{"formula": "BeGeSb₂", "sg": "I4̄2d", "xc": "PET-OMat-S (machine-learned potential)", "remark": "without LO-TO splitting", "ω_max(Γ) [cm^-1]": 489}
{"formula": "Mn2Co", "sg": "I41/amd", "case": "(001) surface, 20.8 Å film", "xc": "GGA-PBEsol", "remark": "not the ground state; doubtful", "density of electronic states g(E) within roughly 0.2 eV on either side of the Fermi level [states/eV per atom]": 0.992, "DOS spin polarization near E_F [%]": 6.60, "maximum local spin moment [Bohr magnetons]": 3.191}
{"formula": "Ge₂Ni₂Pd(010)", "sg": "Pm", "case": "12.9 Å thin film", "xc": "vdW-DF3-opt2", "remark": "doubtful: it includes the strain energy of another functional's geometry", "surface energy [J/m^2]": 1.6}
{"formula": "B₃C₄Lu₄", "sg": "P2/m", "case": "neutral Lu-site vacancy (5-fold site), 44 atoms per supercell, pure elements as reference", "xc": "HSE", "remark": "doubtful: it includes the strain energy of another functional's geometry", "formation energy [eV]": 6.0}
{"formula": "Ba₂Pd₄Sb₃Sn", "sg": "P4̄m2", "xc": "HISS", "density of electronic states g(E) within roughly 0.4 eV on either side of the Fermi level [states/eV per atom]": 0.413}
{"formula": "HfPt9Zn2", "sg": "P4/mmm", "case": "neutral B interstitial, 24-atom cell", "xc": "MS-PBEl", "density of electronic states g(E) within roughly 0.4 eV on either side of the Fermi level [states/eV per atom]": 0.498}
{"formula": "B₂CoFe₃", "sg": "Fmm2", "xc": "r²SCAN", "enthalpy of formation [eV atom⁻¹]": -0.2}
{"formula": "Mo₅V₂", "sg": "C2/m", "xc": "MACE-MPA-0 (machine-learned potential)", "average volume per atom [Å³/atom]": 15}
{"formula": "Al₂GaN₃", "sg": "I4̄m2", "xc": "LDA (VWN)", "calculated E_gap [eV]": 3.2, "experiment": "Al2GaN3 (alloy, P63mc): band gap 4.87 eV (film, optical transmittance and reflectance)"}
{"formula": "Cr₂HgO₄", "sg": "I4₁/amd", "case": "neutral Hg-site vacancy, supercell size: 28 atoms", "xc": "PBE0", "calculated HOMO-LUMO gap [eV]": 1.891, "M_tot per cell [Bohr magnetons]": 0.000, "maximum local spin moment [Bohr magnetons]": 2.485}
{"formula": "CuIrSrZn(112̄0)", "sg": "R3m", "case": "10.7 Å thin film", "xc": "PET-MAD-S 1.6 (machine-learned potential)", "surface energy [J/m^2]": 1.2}
{"formula": "Al₄CoNi₄Ti(010)", "sg": "Cm", "case": "4.1 Å thin film", "xc": "mBEEF", "density of electronic states g(E) within roughly 0.2 eV on either side of the Fermi level [states/eV per atom]": 0.701}
{"formula": "Ca₃Ga₄Ni₂(010)", "sg": "C2/m", "case": "8.6 Å thin film", "xc": "DFT-LDA", "density of electronic states g(E) within roughly 0.2 eV on either side of the Fermi level [states/eV per atom]": 0.561}
{"formula": "W4MoSi10", "sg": "C2/m", "case": "(100) surface, 8.3 Å film", "xc": "GGA-PBEsol", "density of electronic states g(E) within roughly 0.2 eV on either side of the Fermi level [states/eV per atom]": 0.460}
{"formula": "Zr3TiFe4H4", "sg": "Fmm2", "xc": "r2SCAN+rVV10", "remark": "doubtful: the cells may be in different spin or electronic states, so their differences needn't come from the stated change", "density of electronic states g(E) within roughly 0.4 eV on either side of the Fermi level [states/eV per atom]": 0.433, "energy relative to the composition-weighted average of TiFeH and ZrFeH in their Pmma forms [meV/atom]": -0.139}
{"formula": "AgIn2Te3I", "sg": "P1", "xc": "HSE", "calculated largest energy gap near the Fermi level [eV]": 1.266, "calculated HOMO-LUMO gap [eV]": 1.266}